Calculated properties

* WMo3Se8 (Pm): rev-vdW-DF2 formation energy -0.5 eV/atom
* τ-AlMn: PBE volume 13 Å³/atom
* V4N (Pm-3m): SevenNet-0 (machine-learned potential) bulk modulus 323 GPa
* La2FeAlO6 (R-3), +1.6% biaxial strain in the (0001) plane: PBE+U largest spin moment on one atom 4.188 μB
* S₂Ti (#164), ε_biax = +3% in the (0001) plane: PBEsol mean Fermi velocity 2.801 10⁵ m/s
* SeTe (#154), ε_biax = +0.8% in the (0001) plane: PBE+D3(BJ) lattice constant a 4.201 Å, lattice constant c 11.07 Å, density 6.085 g/cm³, mean distance to the nearest neighbour 2.675 Å, shortest distance from Te to its first shell of neighbours 2.675 Å, longest distance from Te to its first shell of neighbours 2.675 Å
* Al3As2Sb (I-4m2), +2% biaxial strain in the (001) plane, other dimensions held: r2SCAN static dielectric constant 11
* AgCoO₂ (#166): PBEsol volume 10 Å³/atom
* AlInN₂ (#156), uniaxial strain ε = -0.5% along [0001]: PBEsol (remark: doubtful) mean electronic relative permittivity 6.329
* O₄SiTi (#216): PBEsol (remark: without LO-TO splitting) highest zone-center phonon 1070 cm-1
* Ga₂InO₆Sc (#156), ε_biax = -0.5% in the (0001) plane: PBEsol energy relative to the unstrained cell 0.785 meV/atom, mean in-plane stress, positive in tension -1.929 GPa
* alpha-GaO₄P, external pressure of 8 GPa: LDA change in volume -13.75 %
* N₇Ti₄Zr₃ (#12): optB86b-vdW density of states within about 0.4 eV of the Fermi level 0.407 states/eV per atom
* PtCoSi4 (R-3m): LDA formation energy -0.6 eV/atom
* O₈RuTiW₂ (#6), ε_biax = +0.5% in the (001) plane: PBE lattice constant a 4.857 Å, lattice constant b 2.870 Å, lattice constant c 9.600 Å, density 8.001 g/cm³, mean distance to the nearest neighbour 1.937 Å, shortest distance from W to its first shell of neighbours 1.852 Å
* AgLi₂N (#123): SevenNet-0 (machine-learned potential) formation energy -0.1 eV/atom
* Cl₆TiV (#162), uniaxial strain ε = -0.8% along [0001]: PBE+D3(BJ) lattice constant a 6.145 Å, lattice constant c 5.705 Å, density 2.772 g/cm³, mean distance to the nearest neighbour 2.376 Å, shortest distance from Ti to its first shell of neighbours 2.374 Å, longest distance from Ti to its first shell of neighbours 2.374 Å
* N₅Ti₄Zr (#87), +2.4% axial strain along [100] at fixed cross-section: PBE mean distance to the nearest neighbour 2.119 Å, shortest distance from Ti to its first shell of neighbours 2.087 Å, longest distance from Ti to its first shell of neighbours 2.248 Å
* rock-salt AsLa (#225), external pressure of 1 GPa: r2SCAN (remark: doubtful) density of states within about 0.2 eV of the Fermi level 0.051 states/eV per atom
* AlIn₂PSb₂ (#44): PBEsol formation energy -0.1 eV/atom
* pilsenite (Bi₄Te₃) (#166), ε_biax = -3% in the (0001) plane: LDA volume 32 Å³/atom [measured: unstrained Bi4Te3 (R-3m): volume = 34.22 Å³/atom (diffraction)]
* CNZr₃ (#161): r2SCAN density of states within about 0.2 eV of the Fermi level 0.748 states/eV per atom
* CeCu₂Ge₂ (#139), ε_biax = +0.75% in the (001) plane: PET-OMat-S (machine-learned potential) volume 18 Å³/atom
* AgBr (#225), lattice parameters set to AgCl values: WC hole mass (harmonic mean over directions) 0.468 m_e [measured: unstrained AgBr (Fm-3m): hole mass = 1.71 m_e (single crystal, polaron mass; one of two values from band anisotropy, cyclotron resonance)]